DFT results

## SrZrO₃ (strontium zirconium oxide) (space group R3c)
DFT-PBEsol results
volume: 13.8 Å³ per atom
experiment: SrZrO3 (Pnma): volume 13.79 Å³/atom (diffraction)

## SrMgTi2N4 (space group P4mm)
PET-OMat-S (machine-learned potential) results
lowest q = 0 optical phonon frequency ν_opt (minus sign if imaginary): -194.1 cm⁻¹

## Ca2CdH6 (space group Fm-3m)
PET-OMAD-S (machine-learned potential) results
lowest q = 0 optical phonon frequency ν_opt (minus sign if imaginary): -540.1 cm⁻¹

## HgCa₂NSb (space group P4/mmm)
SCAN results
volume: 21.8 Å³ per atom

## Sc2SbS (space group R3m)
hybrid DFT (HSE06) results
density of electronic states g(E) within roughly 0.2 eV on either side of the Fermi level: 0.544 states/eV per atom
average Fermi velocity: 3.515 10⁵ m/s

## tetragonal BiOBr (space group P4/nmm)
r2SCAN+D3(BJ) results
max. Γ phonon freq. (computed cell): 486.1 cm⁻¹

## ZnNiLaGe₂ (space group I-4m2)
DFT-PBEsol results
bulk resistivity at room temperature: 24.2 μΩ-cm

## MoAgGa2 (space group P4/mmm)
vdW-DF3-opt1 results
volume: 15.3 Å³ per atom

## IrKS₂ (space group R3m), +1.5% [0001] uniaxial strain
SOGGA11-X results
theoretical electronic band gap: 4.37 eV

## LiCa2PSe (space group P4/mmm)
hybrid DFT (HSE06) results
theoretical smallest valence-to-conduction band gap at the same k-point: 2.044 eV

## La₄Ba₃O₉ (space group R32)
MACE-MPA-0 (machine-learned potential) results
volume: 20.1 Å³ per atom

## Ag₂CaGeS₄ (space group I222)
DFT (r2SCAN) results
volume: 21.9 Å³ per atom